First-principles data

* KZnSb (P-6m2, #187), +1.5% biaxial strain parallel to (0001): PBEsol (remark: without LO-TO splitting) highest zone-center phonon 196 cm-1
* sphalerite zinc telluride, at 4.5 gigapascals: PBEsol (remark: doubtful) mean linear thermal expansion coefficient at 300 K 3.615 10⁻⁶/K, mean Grüneisen parameter at 300 K 0.502 [experiment: ZnTe (cubic, F-43m) at ambient pressure: linear thermal expansion coefficient 8.19 10⁻⁶/K (283 K); ZnTe (zincblende, F-43m) at ambient pressure: Grüneisen parameter 0.07 (low-temperature limit, from thermal expansion)]
* fcc Ca (Fm-3m): PBE volume 42 Å³/atom [experiment: volume 43.93 Å³/atom (298 K, diffraction)]
* TiGa3 (P4/mmm), on the lattice of TiAl3: PBEsol+SOC density of states within about 0.2 eV of the Fermi level 0.648 states/eV per atom, mean Fermi velocity 4.590 10⁵ m/s
* HfTi$_{3}$N$_{4}$ (P4/mmm, #123): SevenNet-0 (machine-learned potential) volume 10 Å³/atom
* Mg$_{3}$S$_{2}$Se (I-4m2, #119): PBEsol lowest optical phonon at the zone centre (negative if imaginary) 80.36 cm⁻¹, mean lattice thermal conductivity at 300 K 12.91 W/(m K), lattice thermal conductivity across the c axis at 300 K 14.82 W/(m K), mean lattice thermal conductivity at 300 K with a single isotope of each element 13.51 W/(m K)
* rocksalt zirconium monocarbide (Fm-3m, #225), at 6 gigapascals: PET-OMAD-S (machine-learned potential) bulk modulus 232 GPa [experiment: ZrC (Fm-3m) at ambient pressure: bulk modulus 220 GPa (single crystal, 298 K)]
* rutile ruthenium(IV) oxide, uniaxial strain ∥ [001]: +0.5%: WC density of states within about 0.2 eV of the Fermi level 0.556 states/eV per atom, energy relative to the unstrained cell 0.341 meV/atom, uniaxial stress, positive in tension 2.246 GPa
* MoPt2 (Immm): r2SCAN calculated band gap 0.0 eV
* Al$_{2}$AsSb (P-4m2, #115), +1.5% biaxial strain parallel to (001), zero out-of-plane strain: PBEsol calculated band gap 0.6 eV
* WGeTa (I4mm, #107): SevenNet-l3i5 (machine-learned potential) formation energy -0.1 eV/atom
* molybdenum (Im-3m, #229), at 5 gigapascals: LDA volume 15 Å³/atom [experiment: Mo (Im-3m) at ambient pressure: volume 15.59 Å³/atom (diffraction)]
* rutile hafnia: PBEsol hole mass (harmonic mean over directions) 1.936 m_e
* shandite Rh$_{3}$Sn$_{2}$S$_{2}$: r2SCAN volume 18 Å³/atom
* ZrTiN$_{2}$ (R-3m, #166): PET-OMAD-S (machine-learned potential) bulk modulus 242 GPa
* MgZnO$_{2}$ (P-6m2, #187), uniaxial strain ∥ [1-100]: -1%: PBEsol calculated band gap 1.2 eV [experiment: Mg0.5Zn0.5O (alloy): band gap 4.5 eV (film)]